Simulation summary

HSE03 predicts that KAlTe2 in I4/mcm has a computed energy gap of 2.21 eV.
In experiments on bulk SiO2 (α-quartz, P3121), the band gap is 8.9 eV. HSE06@PBE predicts that a (110)-oriented surface of orthorhombic tridymite (silicon dioxide) in C222_1, No. 20 (13.2 Å film) has a computed energy gap of 3.48 eV.
LDA predicts that GeSc2Se3S in Imm2, No. 44 has a computed energy gap of 0.40 eV.
HSE06@PBE gives CaHfO2F2 (11-20) in R3m, No. 160 (5.5 Å film) a computed energy gap of 6.18 eV.
PBE predicts that ZrTiN (010) in Cmmm, No. 65 (11.5 Å film) has a computed energy gap of 0.00 eV.
Experimentally, MgGeN2 (Pna21) has a band gap of 4.28 eV (film, optical transmittance). mBJ gives orthorhombic magnesium germanium nitride a computed energy gap of 4.31 eV.
Experiment gives bulk Sb2SeTe2 (R-3m) a band gap of 0.34 eV (296 K, optical transmission). PBEsol+D3(BJ) gives a sheet of tetradymite-type Sb2SeTe2 (1 layer) a computed energy gap of 0.70 eV.
In experiments on SnS2 (P-3m1), the band gap is 2.2 eV (n-type). HSE06@PBE gives a (001)-oriented surface of SnS2 (tin(IV) sulfide) in Fd-3m, No. 227 (7.8 Å film) a computed energy gap of 1.94 eV.
LDA gives luzonite-type InGa3P4 in P-43m, No. 215 a computed energy gap of 1.18 eV.
PBE gives Ni2InSn (110) in Fm-3m, No. 225 (6.7 Å film) a computed energy gap of 0.00 eV.
HSE06@PBE gives a sheet of WMoS3Se in Cm, No. 8 (1 layer) a computed energy gap of 2.15 eV.
HSE06 predicts that SnPb3Te4 in Pm-3m, No. 221 has a computed energy gap of 0.54 eV.
PBE0 gives NaLiI6O16 in P-4, No. 81 a computed energy gap of 5.04 eV.
PBE predicts that Al2AsSb (11-20) in R3m, No. 160 (4.2 Å film) has a computed energy gap of 1.69 eV.
PBE0@PBE predicts that SnSiO4 (010) in Cmmm, No. 65 (12.7 Å film) has a computed energy gap of 4.27 eV.
In experiments on bulk YOF (R-3m), the band gap is 7.2 eV (powder). LDA gives trigonal yttrium oxyfluoride (0001) (6.3 Å film) a computed energy gap of 4.69 eV.
PBE0@PBE predicts that Al4N3F3 in C2, No. 5 has a computed energy gap of 5.15 eV.
As measured, Co2MnSi (Fm-3m) has a band gap of 0 eV (full-Heusler, metallic, no gap). PBEsol predicts that Heusler Co2MnSi in Fm-3m, No. 225 has a computed energy gap of 0.00 eV.
HSE06 predicts that TiBiScRuO6 in R3 has a computed energy gap of 2.58 eV.
Measurements on In0.5Al0.5P (zincblende random alloy, F-43m) find a smallest direct gap of 2.6 eV (film, low-temperature optical absorption). PBE predicts that CuPt-ordered InAlP2 in R3m has a computed energy gap of 1.41 eV.
optB88-vdW predicts that Nb2AsP in Imm2, No. 44 has a computed energy gap of 0.00 eV.
Experimentally, bulk TiO2 (brookite, Pbca) has a band gap of 3.2 eV (approximate). HSE06 predicts that brookite titania (010) (4.6 Å film) has a computed energy gap of 5.01 eV.
LDA gives a (001) film of InCl (indium(I) chloride) (about 9 Å thick, with Li for the outermost In) a computed energy gap of 2.40 eV.
PBE gives In5AsSb4 (100) in I-4m2, No. 119 (4.7 Å film) a computed energy gap of 0.80 eV.